DFT results

When HfZr2TiO8 (C222) (uniaxial [001] strain of -0.8%) is calculated with r²SCAN, the lowest optical phonon at the zone centre (negative if imaginary) is 93.64 cm⁻¹. When γ-Fe is calculated with PET-OMat-S (machine-learned potential) (remark: not the ground state), the longitudinal speed of sound in a polycrystal is 5.155 km/s, the transverse speed of sound in a polycrystal is 3.328 km/s and the elastic Debye temperature is 499.3 K. Experiment gives Fe (Im-3m) a longitudinal speed of sound of 5.95 km/s (polycrystal, electrolytic) and a Debye temperature of 453 K (calorimetric, fitted to heat capacity curve). Experiment gives Fe (phase not stated) a transverse speed of sound of 3240 m/s, or 3.24 km/s (polycrystal, 293 K, isotropic, unbounded solid). We ran PET-OMAD-S (machine-learned potential) on Zr2HfNb2N5 (R3m) and found that its elastic constant C44 is 196.1 GPa. When half-Heusler DyPtBi is calculated with GGA-PBE, the magnetic moment is 1.61 μB/atom. We ran HSEsol on ordered RuGe0.25Si0.75 (R3) (biaxial ε_∥ = +1.5%, (11-20) plane) (remark: doubtful: the step to a band edge, which was taken from another method's bands, may not hold here) and found that its theoretical smallest direct gap is 0.662 eV. We ran SevenNet-l3i5 (machine-learned potential) on ZrNi4Pd (F-43m) and found that its shear modulus (Hill average) is 68.67 GPa, its Young's modulus (Hill average) is 183.4 GPa, its elastic constant C11 is 264.1 GPa, its elastic constant C12 is 146.5 GPa, its elastic constant C44 is 76.20 GPa and its Poisson's ratio (Hill average) is 0.335. We ran PBE+D4 on Hg2BiCl (R3m) (under 1.5 GPa) and found that its density of states within about 0.2 eV of the Fermi level is 0.382 states/eV per atom. When TiGeSi2O8 (Immm) is calculated with GGA-PBEsol, the volume is 8.8 Å³/atom. When SnZn4S5 (I-4m2) is calculated with PET-MAD-S 1.6 (machine-learned potential) (remark: without LO-TO splitting), the highest zone-center phonon is 323 cm-1. We ran PBE0@PBE on BaCaSn2O6 (P4/mmm) (-2.4% biaxial strain in the (001) plane) and found that its theoretical band gap is 4.63 eV. When NbFe (Cmmm) is calculated with PW91 (remark: not the ground state), the density of states within about 0.2 eV of the Fermi level is 0.814 states/eV per atom, the mean Fermi velocity is 4.922 10⁵ m/s, the spin polarisation near the Fermi level is 6.92 % and the largest spin moment on one atom is 1.732 μB. We ran rev-vdW-DF2 on BN (Fmm2) and found that its volume is 9.0 Å³/atom. Experimentally, BN (F-43m) has a volume of 5.91 Å³/atom (diffraction). When wurtzite AlN is calculated with GGA-PBE, the static dielectric constant is 8.8. In the lab, it shows a static permittivity of 8.9 (hexagonal, at 1 MHz). When W2MoSi6 (C2/m) (uniaxial [001] strain of +2.4%) is calculated with BLYP (remark: doubtful), the density of states within about 0.2 eV of the Fermi level is 0.090 states/eV per atom. We ran HSE on LaCuOSe (P4/nmm) (uniaxial [100] strain of +1%) and found that its theoretical band gap is 2.66 eV. When unstrained LaCuOSe (P4/nmm) is measured, the band gap is 2.8 eV (direct). When YSc2Al2N5 (R3m) (at 3 GPa) is calculated with DFT-LDA (remark: doubtful: the gap is so narrow that the bands may be inverted), the electron effective mass is 0.30 m_e. When Ir2NiAgAl4 (Cmmm) is calculated with GGA-PBEsol, the density is 10.09 g/cm³, the mean distance to the nearest neighbour is 2.568 Å, the lattice constant a is 6.050 Å, the lattice constant b is 12.25 Å, the lattice constant c is 2.927 Å and the mean distance from the Ag site to its 8 nearest neighbours is 2.700 Å. When Rb3PdMnO4 (Cmcm) is calculated with PBE+U, the magnetic moment is 0.00 μB/atom. When VSn2Se6 (P-3m1) is calculated with GGA-PBEsol (remark: doubtful: it includes the strain energy of another functional's geometry), the formation energy is -0.40 eV/atom. We ran GGA-PBE on Sr4As2O (I4/mmm) (lattice fixed to that of Sr4P2O) and found that its mean distance to the nearest neighbour is 2.705 Å and its mean distance from the As site to its 9 nearest neighbours is 3.330 Å. We ran SevenNet-0 (machine-learned potential) on La3YO6 (P3m1) and found that its formation energy is -3.47 eV/atom. We ran DFT-LDA on ordered Si0.5Ge0.5 (R-3m) and found that its volume is 20.6 Å³/atom. We ran r2SCAN+D3(BJ) on trigonal Te and found that its electron effective mass is 0.06 m_e. Experiment gives Te (P3221) an electron mass of 0.08 m_e. When Mg2CdZnO4 (I4/mmm) is calculated with PBE+D3 (remark: doubtful: it includes the strain energy of another functional's geometry), the energy relative to the P4mm order with 29% unlike pairs is 14.28 meV/atom.